First-principles data

[r2SCAN+U] FeO in No. 15: energy of formation = -1.35 eV per atom [observed: FeO (Fm-3m): formation enthalpy -64.3 kcal/mol (291 K)]
[r2SCAN meta-GGA] AgSbO3 in No. 2: calculated least direct gap = 0.58 eV [observed: AgSbO3 (Fd-3m): band gap 2.3 eV (powder, spectroscopic ellipsometry)]
[r2SCAN meta-GGA] MnYC2 in No. 63: density = 5.74 g/cm³, energy above competing phases = 10 meV/atom, cohesive energy = 5.99 eV/atom, states at Fermi level = 0.18 per eV per atom
[r2SCANh] WCrO4 in No. 12: net moment = 0.00 μB per atom
[r2SCAN+U] VNi3O5 in No. 8: energy of formation = -1.59 eV per atom
[r2SCAN meta-GGA] GeBr2 in No. 227, (100) surface plane: surface energy = 0.05 J/m²
[r2SCAN meta-GGA] MoNbZrN5 in No. 14: density = 5.48 g/cm³, energy above competing phases = 57 meV/atom, cohesive energy = 6.20 eV/atom
[r2SCAN meta-GGA] VInNdN3 in No. 14: volume = 14.9 Å³ per atom